First-principles data

At the DFT (r2SCAN) level, cubic Laves phase Zn2Mg (relaxed from the R32 structure) shows an average volume per atom of 16 Å³ per atom. Experimentally, Zn2Mg (P63/mmc) has a volume of 16.23 Å³/atom (diffraction).

According to DFT (r2SCAN), AuInSe2 (P3m1) (on the lattice of AuInS2) has a computed E_gap of 0.0 eV.